Computed values

[DFT (r2SCAN)] Sc₂TcAg₂ (P4/mmm) (remark: the magnetic order is undecided): total magnetic moment per atom = 0.00 Bohr magnetons per atom
[r²SCAN+rVV10] Cs₂PtAt₆ (I4/mmm): total magnetic moment per atom = 0.00 Bohr magnetons per atom
[DFT (r2SCAN)] Fe₃Sn (Pm3̄m): total magnetic moment per atom = 1.98 Bohr magnetons per atom [experimental value: Fe3Sn (P63/mmc): saturation moment per atom 1.7 μB (single crystal, 2 K, SQUID magnetometry)]
[DFT-PBEsol] BaPdH₃ (I4/mcm): total magnetic moment per atom = 0.00 Bohr magnetons per atom
[DFT (r2SCAN)] Cs₂MgSiO₄ (Cmc2₁): total magnetic moment per atom = 0.00 Bohr magnetons per atom
[DFT (r2SCAN)] BeB₂S₄ (Pc): total magnetic moment per atom = 0.00 Bohr magnetons per atom
[optB86b-vdW] InNb₂CS₂ (P3̄m1): total magnetic moment per atom = 0.00 Bohr magnetons per atom
[r²SCAN+rVV10] Bi(BF₄)F₂ (P2₁): total magnetic moment per atom = 0.00 Bohr magnetons per atom
[DFT (r2SCAN)] KScO₂ (R3̄m): total magnetic moment per atom = 0.00 Bohr magnetons per atom
[hybrid DFT (HSE06)] NaSnCl₃ (R3c): total magnetic moment per atom = 0.00 Bohr magnetons per atom
[r²SCAN+rVV10] ZnAl₂GeN₄ (Cmc2₁): total magnetic moment per atom = 0.00 Bohr magnetons per atom
[r²SCAN+rVV10] KAlSiS₄ (I222): total magnetic moment per atom = 0.00 Bohr magnetons per atom
[HSE06+D3] Cs2ZrCl6 (Fm-3m): total magnetic moment per atom = 0.00 Bohr magnetons per atom
[r²SCAN+D4] YBi₂O₃Cl₃ (C2/m): total magnetic moment per atom = 0.00 Bohr magnetons per atom
[DFT (r2SCAN)] ScPtZnGa (F4̄3m): total magnetic moment per atom = 0.00 Bohr magnetons per atom
[DFT (r2SCAN)] Rb₂TaO₃(OH) (Cm): total magnetic moment per atom = 0.00 Bohr magnetons per atom